| Crystal | Symmetry | Case | Method | Remark | Result | measured |
|---|---|---|---|---|---|---|
| Ti5NbN6 | C2/m | - | DFT (PBEsol) | - | density of electronic states g(E) within roughly 0.4 eV on either side of the Fermi level 0.414 states/eV per atom | - |
| Hf2Se3S | Cm | - | PET-OMat-S+D3(BJ) (machine-learned potential) | - | lowest zone-center optical phonon frequency (negative if imaginary) 57.75 cm⁻¹ | - |
| Ga2Al2P3As | Pmm2 | - | HSE06@PBE | - | computed bandgap 2.06 eV | - |
| InGaAs2 | P3m1 | (11-20) surface plane, 4.1 Å thin film | BLYP | doubtful: it includes the strain energy of another functional's geometry | surface energy γ 0.22 J/m2 | - |
| HfZrV2Te8 | P2/m | - | DFT-LDA | - | magnetic moment per atom 0.00 μ_B/atom | - |
| SnWS2Se2 | P-6m2 | - | DFT-LDA | - | volume 20.0 A^3/atom | - |
| Cu2InGaO4 | P-6m2 | neutral Ga_Cu center (site 1 of 3), 48-atom supercell | DFT (PBE) | - | average displacement of first-nearest-neighbor atoms away from the defect site 0.023 Å; largest displacement magnitude among host-lattice atoms 0.090 Å | - |
| W2MoSi6 | Fmmm | Ga substituting for Si (next to 1 Mo, 5 Si and 4 W), 1 in 18 | DFT (PBEsol) | doubtful | substitution energy 0.69 eV | - |
| delafossite CuInO2 | R-3m | (11-20) surface, 9.9 Å film | DFT (r2SCAN) | - | computed bandgap 0.48 eV | - |
| Ge4STe3 | Pm | neutral Te_Ge center (site 4 of 4), 32-atom cell, chemical potentials of the pure elements | DFT (r2SCAN) | - | formation energy 1.07 eV | - |
| Ga4Se3S | P3m1 | neutral v_Ga center (site 3 of 4), 32-atom cell, chemical potentials of the pure elements | SevenNet-0+D3(BJ) (machine-learned potential) | - | formation energy 2.07 eV | - |
| TaWMo | Fmm2 | - | DFT (PBE) | - | computed bandgap 0.00 eV | - |
| Ge3N4 | - | (0001)-oriented film, around 8 Å in thickness | HSE06@PBE | - | electron affinity χ 4.92 eV | - |
| cristobalite-type BPO4 | I-4 | Zn substituting for B, 20% Zn | DFT (PBEsol) | - | total spin moment ms of the cell 1 μB; max. atomic spin moment ms 0.113 μB | - |
| SnPbSi4Ge6 | Pm | neutral v_Ge center (site 6 of 6), 24-atom supercell | DFT (PBE) | - | average displacement of first-nearest-neighbor atoms away from the defect site -0.276 Å; largest displacement magnitude among host-lattice atoms 0.640 Å | - |
| Ga2TeSe | P-3m1 | - | PBE+D3(BJ) | - | unit-cell edge length a 3.931 Å; cell length c 16.25 Å; volumetric mass density 5.285 g cm⁻³; ⟨dNN⟩ 2.512 Å; average interlayer spacing 8.124 Å | - |
| CsGeBrCl2 | Cm | - | DFT (PBE) | - | ΔHf -1.35 eV atom⁻¹ | - |
| wurtzite InN | P63mc | (10-10) surface, 12.4 Å film | hybrid DFT (HSE06) | - | computed lowest direct band-gap energy E_dir 0.855 eV | bulk InN (P63mc): band gap = 0.7 eV (approximate) |
| GeSi2N4 | P21/m | (010) surface plane, 6.0 Å thin film | DFT (PBE) | - | electron affinity χ 4.61 eV | - |
| ScInN2 | R-3m | (11-20) surface plane, 9.9 Å thin film | DFT (r2SCAN) | - | ionisation energy 4.40 eV | - |
| GaP | I-4m2 | Sn_Ga center, biaxial ε∥ = +2.4% on (001), 25% Sn | vdW-DF | - | computed largest energy gap near the Fermi level 0.850 eV; computed HOMO-LUMO energy gap ΔEHL 0.000 eV | undoped GaP (phase not stated): band gap = 2.26 eV (near room temperature) |
| MnFeNi2 | P4/mmm | (110) surface plane, 5.6 Å thin film | DFT (PBEsol) | - | workfunction 4.15 eV | - |
| SnSi3 | R3m | neutral v_Sn center, 28-atom supercell | AM05 | - | computed HOMO-LUMO energy gap ΔEHL 0.000 eV | - |
| SnSi2Ge3 | P3m1 | In_Si center (site 2 of 2), substitution level 1/8 | vdW-DF2 | - | density of electronic states g(E) within roughly 0.4 eV on either side of the Fermi level 0.140 states/eV per atom | - |
| Ca4SiGe | P4/mmm | (101) surface, 16.4 Å film | RPBE | doubtful: it includes the strain energy of another functional's geometry | surface energy γ 0.40 J/m2 | - |
| Nb2Mo2SSe7 | P3m1 | neutral Mo_Se center (site 1 of 7), 36-atom supercell | rev-vdW-DF2 | - | average displacement of first-nearest-neighbor atoms away from the defect site -0.161 Å; largest displacement magnitude among host-lattice atoms 0.162 Å | - |
| TaMoS2Se2 | P3m1 | I_S center (next to 3 Ta), substitution level 1/8 | MACE-MPA-0 (machine-learned potential) | doubtful: it includes the strain energy of another functional's geometry | substitution energy 0.96 eV | - |
| PbFBr | P4/nmm | Te_Br center, substitution level 1/8 | vdW-DF | doubtful: it includes the strain energy of another functional's geometry | substitution energy 2.95 eV | - |
| C54-TiSi2 | - | (100) surface plane, 3.6 Å thin film | DFT-LDA | - | surface energy γ 2.31 J/m2 | - |
| HfTiN2 | P4/mmm | - | DFT (r2SCAN) | - | density of electronic states g(E) within roughly 0.4 eV on either side of the Fermi level 0.413 states/eV per atom; Hill shear modulus 182.7 GPa; Young's modulus E in the Hill approximation 450.8 GPa; enthalpy of mixing ΔH_mix from the Fm-3m end members TiN and HfN 27.12 meV/atom; Voigt-Reuss-Hill Poisson ratio ν_VRH 0.234; isotropic aggregate VP 7.289 km s⁻¹ | - |
| wurtzite MgO | P63mc | - | PET-OMAD-S (machine-learned potential) | - | volume 11.9 A^3/atom | MgO (Fm-3m): volume = 9.34 Å³/atom (296 K, diffraction) |
| Co7Cu3 | Amm2 | Ni_Co center (site 6 of 7), 14.3% Ni-doped | DFT (PBE) | - | density of electronic states g(E) within roughly 0.4 eV on either side of the Fermi level 0.904 states/eV per atom; electron spin polarization in an energy window around EF -59.13 %; total spin moment ms of the cell 10.08 μB; max. atomic spin moment ms 1.624 μB | - |